DFT results

1. BeMg4Se3Te2 [Imm2]: r²SCAN calculated density 3.681 g/cm^3, ⟨dNN⟩ 2.565 Å, a-axis lattice constant 4.193 Å, unit-cell edge length b 4.228 Å, lattice parameter c 30.45 Å, avg. NN distance at the Mg site (4 neighbors) 2.643 Å
2. InSc3O6 [R-3]: PBEsol static dielectric constant 16.3
3. CsLiH2 [R3m]: mBEEF enthalpy of formation -0.08 eV/atom
4. InAs (indium monoarsenide) [P4/nmm]: HSE06+D3(BJ) lowest optical-branch frequency at the BZ center (negative for an imaginary mode) 59.05 cm⁻¹
5. MgAgZn2Se4 [I-42m]: PET-OMAD-S (machine-learned potential) enthalpy of formation -0.56 eV/atom
6. Ni3Ga2Al [P-3m1]: PBEsol phonon contribution to the basal-plane electrical resistivity at 300 K 8.730 μΩ·cm, phonon-limited resistivity along the c axis at 300 K 8.993 μΩ·cm, electron-phonon coupling constant λ 0.397, electronic mean free path at T = 300 K 11.21 nm
7. FePtNi10 [C2/m], -2.4% uniaxial strain along [010], other dimensions held: r²SCAN density of states within about 0.4 eV of the Fermi energy 0.936 states/eV per atom, spin polarisation of the electronic states near the Fermi level -69.70 %, maximum atom-resolved spin moment 3.222 Bohr magnetons, strain energy Es 6.216 meV/atom, stress along the uniaxial loading direction (positive for tension) -7.664 GPa
8. Hf4AgN2S [P-6m2]: BEEF-vdW density of states within about 0.2 eV of the Fermi energy 0.478 states/eV per atom
9. MgTiNi4 [F-43m]: MACE-MPA-0 (machine-learned potential) K0 155 GPa
10. CdSiN2 [I-42d], +2.4% biaxial strain in the (001) plane, other dimensions held: DD-RSH-CAM calculated Eg 3.15 eV
11. Nb5Ni [Cmmm], at 10 GPa: PBEsol calculated Eg 0.00 eV
12. Mo3SiGe5 [C2]: PBEsol G_Hill 121.0 GPa, isotropic Young's modulus in the Voigt–Reuss–Hill (VRH) scheme 298.2 GPa, frequency of the highest optical mode at Γ in the computed cell 347.3 cm⁻¹, mixing enthalpy with respect to P6222 MoSi2 and P6222 MoGe2 13.73 meV/atom, Poisson's ratio νH in the Hill approximation 0.232, isotropic aggregate VP 6.350 km s⁻¹
13. Mg2BeCdS4 [R3m]: PET-OMat-S (machine-learned potential) lowest optical-branch frequency at the BZ center (negative for an imaginary mode) 24.87 cm⁻¹
14. K2MgH4 [I4/mmm]: HSE06 calculated Eg 4.50 eV
15. NaMoTl2F6 [Fm-3m], +2% biaxial strain in the (111) plane: r2SCAN+rVV10 volume 15.8 A^3/atom [measured: unstrained NaMoTl2F6 (Fm-3m): volume 16.17 Å³/atom (diffraction)]
16. In2BNSb2 [Cm]: PBEsol lowest optical-branch frequency at the BZ center (negative for an imaginary mode) 41.04 cm⁻¹
17. TiIr2Al [Fm-3m]: PBEsol lowest optical-branch frequency at the BZ center (negative for an imaginary mode) 61.16 cm⁻¹
18. Zr3S2Se2Te2 [C2/m]: HSE06+D3(BJ) density of states within about 0.4 eV of the Fermi energy 0.140 states/eV per atom
19. TiZn2 [P-3m1]: PET-OMAD-S (machine-learned potential) enthalpy of formation -0.18 eV/atom
20. half-Heusler lithium zinc phosphide: LDA volume 14.6 A^3/atom [measured: volume 16.08 Å³/atom (diffraction)]
21. Li2Ga2Se3Te [C2], +1% biaxial strain in the (010) plane: PBEsol calculated min. direct gap 1.934 eV
22. InGaPSb [P3m1]: HSE06 density of states within about 0.2 eV of the Fermi energy 0.058 states/eV per atom
23. Sr3Ti2ZrO9 [P-3m1], +2.4% biaxial strain in the (0001) plane: r²SCAN calculated min. direct gap 2.661 eV
24. CuCdZnO3 [P-3m1]: r2SCAN+rVV10 net spin moment 0.17 Bohr magnetons per atom